HgMg₄S₅ (P3̄m1, no. 164)
functional: PET-MAD, harmonic (on a structure that the potential relaxed and DFT didn't)
frequency of the softest zone-centre optic mode with a machine-learning interatomic potential (negative when imaginary): -54 cm^-1
highest Γ-point phonon frequency without LO-TO splitting (machine-learning potential): 430 cm^-1
lowest cell-doubling zone-boundary phonon frequency (MLIP, imaginary modes shown as negative): -54 cm^-1
frequency of the most unstable phonon mode with a machine-learned interatomic potential (negative, or 0 if all modes are stable): -54 cm^-1
highest phonon wavenumber calculated with a machine-learning force field: 430 cm^-1

LiMgPdSn-type CoFeMnGe
functional: DFT (r2SCAN)
cell volume per atom: 11 Å^3/atom

Ti₂CN (P4/mmm, no. 123)
functional: DFT (r2SCAN)
incompressibility: 282 GPa

UOTe (P4/nmm, no. 129)
functional: DFT (PBE)
net magnetization: 0.7 Bohr magnetons per atom

Fe₂Cu₂TeS₃ (C2, no. 5)
functional: DFT (PBEsol)
mass per unit volume: 5.26 g/cm^3
N(E_F): 0.33 per eV per atom

Co2P4O13 (P21/m)
functional: r2SCAN+U
net magnetization: 0.0 Bohr magnetons per atom

CoLaO₃ (Pnma, no. 62), non-spin-polarized
functional: r2SCAN+U
cell volume per atom: 11 Å^3/atom
measured: CoLaO3 (Pm-3m): volume 11.15 Å³/atom (diffraction)

Li₅CN₃ (P3m1, no. 156)
functional: DFT (r2SCAN)
net magnetization: 0.0 Bohr magnetons per atom

NaLaO2 (C2/m)
functional: DFT (r2SCAN)
cell volume per atom: 16 Å^3/atom

NiMnAs (F4̄3m, no. 216)
functional: DFT (PBE)
enthalpy of formation: -0.2 eV per atom

Cr(SO4)F (C2/c)
functional: DFT (PBE)
enthalpy of formation: -1.7 eV per atom

YCN₂I (Pmmn, no. 59)
functional: r2SCAN+rVV10
mass per unit volume: 3.91 g/cm^3
cohesive energy E_c: 5.70 eV per atom

KRbTe (P4/nmm, no. 129)
functional: hybrid DFT (HSE06)
calculated bandgap: 2.7 eV

double perovskite CoCa₂TeO₆
functional: PBEsol+DMFT at 600 K, paramagnetic
largest single-axis instantaneous local moment from dynamical mean-field theory: 2.88 Bohr magnetons
largest long-lived local moment along one axis in paramagnetic DMFT: 2.9 Bohr magnetons
calculated energy gap of the paramagnetic state from dynamical mean-field theory: 2.2 eV

Nb₅ZrB₄ (P4/m, no. 83), non-spin-polarized
functional: DFT (PBE)
enthalpy of formation: -0.6 eV per atom

Ba2YGaTe5 (Cmc21)
functional: hybrid DFT (HSE06)
calculated minimum direct band gap: 1.15 eV
measured: band gap 1.08 eV (powder, diffuse reflectance)

CuCaF₄ (I4/mcm, no. 140)
functional: DFT (r2SCAN)
current spin polarization along the optimal direction: 0.0 %
maximum altermagnetic splitting ΔE_max: 0.00 eV
mean altermagnetic band splitting: 0.000 eV
energy gain of the most stable altermagnetic configuration over the lowest non-altermagnetic one: -1.8 meV per magnetic atom

GaZnCa (P6₃/mmc, no. 194)
functional: DFT (r2SCAN)
cell volume per atom: 21 Å^3/atom

BiCa₃I₃ (Pm3̄m, no. 221)
functional: DD-r2SCANH with spin-orbit coupling
calculated bandgap: 2.0 eV

PbTlI₃ (Cmcm, no. 63)
functional: r2SCAN+rVV10
mass per unit volume: 6.48 g/cm^3
energy above the convex hull of competing phases: -1 meV/atom
cohesive energy E_c: 2.70 eV per atom
measured: density 6.6 g/cm³ (measured density)

KLiZnO2 (C2/m)
functional: DFT (r2SCAN)
enthalpy of formation: -1.7 eV per atom

rock-salt HfB (Fm-3m)
functional: DFT (PBE)
enthalpy of formation: -0.4 eV per atom
measured: HfB (phase not stated): formation enthalpy -47 kcal/mol (298 K)

As₂O₃ (Fdd2, no. 43), gap: HSE06, wavelength: 589, thickness: 500
functional: r2SCAN+rVV10 with independent particles and HSE06's gap
high-frequency dielectric constant ε_∞ in the independent-particle approximation: 3.56

CrNiCsBr₆ (F4̄3m, no. 216)
functional: DFT (PBE)
maximum atomic magnetic moment μ_max: 3.03 Bohr magnetons
volume magnetization μ_0M: 0.21 T
magnitude of the spin polarisation P at the Fermi energy: 66 %
energy change from FM to the most stable non-FM ordering: 35 meV per magnetic atom